tetragonal Ba4 O12 Ti1 Zr3 (#123) | r2SCAN meta-GGA | ion-clamped dielectric constant (r²SCAN) 4.80
SrThP2 (R-3m) | r2SCAN meta-GGA | ion-clamped dielectric constant (r²SCAN) 10.67
orthorhombic Ca4 O10 Ti3 (#61) | r2SCAN meta-GGA | ion-clamped dielectric constant (r²SCAN) 5.07
monoclinic B4 O8 Si1 (#5) | r2SCAN meta-GGA | ion-clamped dielectric constant (r²SCAN) 2.61
tetragonal Al2 Ge1 Mg1 N4 (#121) | r2SCAN meta-GGA | ion-clamped dielectric constant (r²SCAN) 4.49
cubic magnesium cobalt sulfide (MgCo2S4) (#227) | r2SCAN meta-GGA | ion-clamped dielectric constant (r²SCAN) 10.69
triclinic Cs3 Rb1 S3 Te3 (#1) | r2SCAN meta-GGA | ion-clamped dielectric constant (r²SCAN) 5.31
trigonal Al1 Ga3 Se3 Te1 (#156) | r2SCAN meta-GGA | ion-clamped dielectric constant (r²SCAN) 6.95
monoclinic Ba1 Ca1 Mg1 N4 W1 (#14) | r2SCAN meta-GGA | ion-clamped dielectric constant (r²SCAN) 5.19
pyrochlore KTO | r2SCAN meta-GGA | ion-clamped dielectric constant (r²SCAN) 4.04; vs experiment: KTaO3 (Pm-3m): electronic permittivity 4.3 (single crystal, infrared reflectivity)
BeSiAs2 (P-42c) | r2SCAN meta-GGA | ion-clamped dielectric constant (r²SCAN) 9.74
orthorhombic O21 Se6 Sr4 V2 (#43) | r2SCAN meta-GGA | ion-clamped dielectric constant (r²SCAN) 3.38
RbKMgCl4 (Pnma) | r2SCAN meta-GGA | ion-clamped dielectric constant (r²SCAN) 2.07
tetragonal Be4 C1 N4 Si2 (#119) | r2SCAN meta-GGA | ion-clamped dielectric constant (r²SCAN) 4.70
orthorhombic Be2 Mg1 O3 (#36) | r2SCAN meta-GGA | ion-clamped dielectric constant (r²SCAN) 2.90
monoclinic Mo3 O12 Rb2 Ti1 (#5) | r2SCAN meta-GGA | ion-clamped dielectric constant (r²SCAN) 3.08
monoclinic Al2 Be1 Hf1 N4 (#7) | r2SCAN meta-GGA | ion-clamped dielectric constant (r²SCAN) 5.07
orthorhombic K2 Li1 S2 Se2 Ta1 (#42) | r2SCAN meta-GGA | ion-clamped dielectric constant (r²SCAN) 4.38
monoclinic Ga1 Li1 O6 Ti2 (#8) | r2SCAN meta-GGA | ion-clamped dielectric constant (r²SCAN) 4.89
clinopyroxene zinc metasilicate (#15) | r2SCAN meta-GGA | ion-clamped dielectric constant (r²SCAN) 3.05
Pb2ZrTiO6 (R3m) | r2SCAN meta-GGA | ion-clamped dielectric constant (r²SCAN) 6.11; vs experiment: PbZr0.5Ti0.5O3 (perovskite, P4mm): electronic permittivity 5.64 (film, spectroscopic ellipsometry)
triclinic Ba1 Hf1 K3 Nb6 O21 Rb3 (#1) | r2SCAN meta-GGA | ion-clamped dielectric constant (r²SCAN) 4.83
ZnGa2GeN4 (I-42m) | r2SCAN meta-GGA | ion-clamped dielectric constant (r²SCAN) 5.56
trigonal F5 Pb1 Tb1 (#156) | r2SCAN meta-GGA | ion-clamped dielectric constant (r²SCAN) 2.79